Task: estimate the r2SCAN0 result for hcp gadolinium metal (P63/mmc).
Answer: isotropic modulus of rigidity 29.0 GPa, Young's modulus of a randomly oriented polycrystal 69.7 GPa, isotropic Poisson's ratio 0.203, stiffness matrix element C11 91.5 GPa, stiffness matrix element C12 23.8 GPa and stiffness matrix element C13 12.6 GPa
Experiment gives it a shear modulus of 22.36 GPa (hcp), a Young's modulus of 56.29 GPa, a Poisson's ratio of 0.259 (hcp, 300 K), a C11 of 66.67 GPa (hexagonal, single crystal, 298 K), a C12 of 25.3 GPa (295 K, measured values compiled by Hearmon) and a C13 of 20.73 GPa (single crystal, 300 K).

Q: What does OFR2 give for fcc palladium monohydride?
A: The isotropic modulus of rigidity is 38.5 GPa, the Young's modulus of a randomly oriented polycrystal is 109 GPa, the isotropic Poisson's ratio is 0.408, the stiffness matrix element C11 is 222 GPa, the stiffness matrix element C12 is 184 GPa and the stiffness matrix element C13 is 184 GPa.

Q: What does revPBE+D3 give for rock-salt barium sulphide (Fm-3m)?
A: The isotropic modulus of rigidity is 24.8 GPa, the Young's modulus of a randomly oriented polycrystal is 62.4 GPa, the isotropic Poisson's ratio is 0.260, the stiffness matrix element C11 is 101 GPa, the stiffness matrix element C12 is 14.3 GPa and the stiffness matrix element C13 is 14.3 GPa.

Q: What does optB88-vdW give for barium chromate(VI) (BaCrO4) (Pnma)?
A: The isotropic modulus of rigidity is 13.7 GPa, the Young's modulus of a randomly oriented polycrystal is 37.8 GPa, the isotropic Poisson's ratio is 0.385, the stiffness matrix element C11 is 92.3 GPa, the stiffness matrix element C12 is 49.7 GPa and the stiffness matrix element C13 is 38.8 GPa.

Q: What does revPBE+D3 give for La1 Ru4 Sb12 (Im-3)?
A: The isotropic modulus of rigidity is 54.3 GPa, the Young's modulus of a randomly oriented polycrystal is 140 GPa, the isotropic Poisson's ratio is 0.289, the stiffness matrix element C11 is 219 GPa, the stiffness matrix element C12 is 56.5 GPa and the stiffness matrix element C13 is 56.5 GPa.
Experiment gives it a C11 of 167.6 GPa (single crystal, 77 K, ultrasound).

Q: What does vdW-DF-cx give for AlB2-type ScB2 (P6/mmm)?
A: The isotropic modulus of rigidity is 200 GPa, the Young's modulus of a randomly oriented polycrystal is 448 GPa, the isotropic Poisson's ratio is 0.119, the stiffness matrix element C11 is 503 GPa, the stiffness matrix element C12 is 48.8 GPa and the stiffness matrix element C13 is 71.6 GPa.
In experiments on it, the Young's modulus is 480 GPa (experiment quoted from Levchenko et al.).

Q: What does optB88-vdW give for ZrGeO4 (I41/a)?
A: The isotropic modulus of rigidity is 89.7 GPa, the Young's modulus of a randomly oriented polycrystal is 236 GPa, the isotropic Poisson's ratio is 0.315, the stiffness matrix element C11 is 390 GPa, the stiffness matrix element C12 is 167 GPa and the stiffness matrix element C13 is 130 GPa.

Q: What does optB88-vdW give for Nb2CAs MAX phase (P63/mmc)?
A: The isotropic modulus of rigidity is 121 GPa, the Young's modulus of a randomly oriented polycrystal is 302 GPa, the isotropic Poisson's ratio is 0.254, the stiffness matrix element C11 is 329 GPa, the stiffness matrix element C12 is 114 GPa and the stiffness matrix element C13 is 156 GPa.